formula  space group  system  functional  remark  result  observed
FeC<sub>2</sub>N<sub>2</sub>S<sub>2</sub>  P-1  +1.6% biaxial strain parallel to (001)  HSE06  -  largest spin moment on one atom 1.741 μB  unstrained FeC2N2S2 (C2/m): ordered moment = 4.95 μB (for Fe, 10 K, neutron powder diffraction)
PbV2P4O14  P-1  -  r2SCAN  -  largest spin moment on one atom 1.890 μB  -
spinel Co<sub>2</sub>AlO<sub>4</sub>  -  -  AM05  -  largest spin moment on one atom 2.791 μB  -
Bi<sub>3</sub>VTaO<sub>9</sub>  P2<sub>1</sub>  -  r2SCAN  -  largest spin moment on one atom 1.000 μB  -
Ta<sub>2</sub>Co<sub>3</sub>P  P6<sub>3</sub>/mmc  -  PBE  -  largest spin moment on one atom 0.000 μB  -
Ru<sub>2</sub>PtCoAl  I4mm  -  PBEsol  doubtful  largest spin moment on one atom 1.472 μB  -
Mn2BiCl  P4mm  -  RPBE  -  largest spin moment on one atom 3.389 μB  -
Rb2V8O17  C2/m  -  r2SCAN  -  largest spin moment on one atom 1.260 μB  -
VSn2NbS8  P2/m  -  HSE06  -  largest spin moment on one atom 1.810 μB  -
BiFeO<sub>3</sub>  P4mm  +1% biaxial strain parallel to (001)  rev-vdW-DF2  -  largest spin moment on one atom 3.667 μB; energy relative to the unstrained cell 1.499 meV/atom; mean in-plane stress, positive in tension 1.937 GPa  unstrained BiFeO3 (perovskite, R3c): ordered moment = 3.7 μB (for Fe, neutron diffraction)
LiFePO4  R-3  +4.5% biaxial strain in the (0001) plane, other dimensions held  LDA+U  not the ground state  largest spin moment on one atom 3.731 μB  unstrained LiFePO4 (olivine, orthorhombic, Pnma): ordered moment = 4.09 μB (for Fe, quoted from earlier work)
CaFe<sub>4</sub>Sb<sub>12</sub> skutterudite  -  -  PBE  -  largest spin moment on one atom 0.602 μB  -
HfNbZrTiO<sub>8</sub>  I-4  +2.4% biaxial strain parallel to (001)  PBE  -  largest spin moment on one atom 0.428 μB; mean in-plane stress, positive in tension 9.834 GPa  -
rutile CoF<sub>2</sub>  -  -  LDA  -  largest spin moment on one atom 2.427 μB  ordered moment = 2.57 μB (rutile, powder, for Co, neutron diffraction)
Gd<sub>3</sub>SnC  Pm-3m  -  PBE  -  largest spin moment on one atom 6.855 μB  -
FeAl<sub>2</sub>F<sub>9</sub>  P-3m1  -  RPBE+U  -  largest spin moment on one atom 4.480 μB  -
Ba<sub>3</sub>CoRuO<sub>6</sub>  C2/c  -  PBE+U  -  largest spin moment on one atom 2.690 μB  -
Ba5Co2Cr3O14  P1  -  r2SCAN  -  largest spin moment on one atom 2.660 μB  -
Ca<sub>2</sub>MnNiO<sub>5</sub>  Ima2  -  r2SCAN  -  largest spin moment on one atom 2.980 μB  -
AgFe<sub>2</sub>Co<sub>3</sub>O<sub>8</sub>  R3m  -  r2SCAN  -  largest spin moment on one atom 4.020 μB  -
CsMnI<sub>3</sub>  P6<sub>3</sub>/mmc  -  PBE  -  largest spin moment on one atom 4.325 μB  ordered moment = 3.7 μB (for Mn, at a low temperature, by neutron scattering)
CoSiO3  R-3  -  PBE+U  -  largest spin moment on one atom 2.720 μB  -
ScNi<sub>6</sub>O<sub>8</sub>  P-1  -  PBE+U  -  largest spin moment on one atom 1.730 μB  -
DyBi<sub>2</sub>O<sub>4</sub>I  P4/mmm  -  PBE  -  largest spin moment on one atom 4.823 μB  -
CaBe2Ge2-type LaNi<sub>2</sub>As<sub>2</sub>  -  -  PBE  -  largest spin moment on one atom 0.000 μB  -
Cr<sub>2</sub>OSCl<sub>2</sub>  Pmm2  -  HSEsol  -  largest spin moment on one atom 3.092 μB  -
Sr<sub>3</sub>CaCr<sub>4</sub>O<sub>12</sub>  Pm  -  PBE+U  -  largest spin moment on one atom 2.060 μB  -
CrOCl  P2/c  -  PBEsol  -  largest spin moment on one atom 2.594 μB  -
CaMnC2O6  R-3  -  AM05  -  largest spin moment on one atom 4.141 μB  -
triclinic NiV<sub>2</sub>O<sub>6</sub>  -  -  r2SCAN  -  largest spin moment on one atom 1.535 μB  -
MnAs<sub>2</sub>O<sub>6</sub>  P-31m  -  LDA  -  largest spin moment on one atom 4.366 μB  -
Cd<sub>2</sub>Mn<sub>2</sub>SeTe<sub>3</sub>  Cm  +1.5% biaxial strain parallel to (001)  LDA  -  largest spin moment on one atom 4.730 μB  -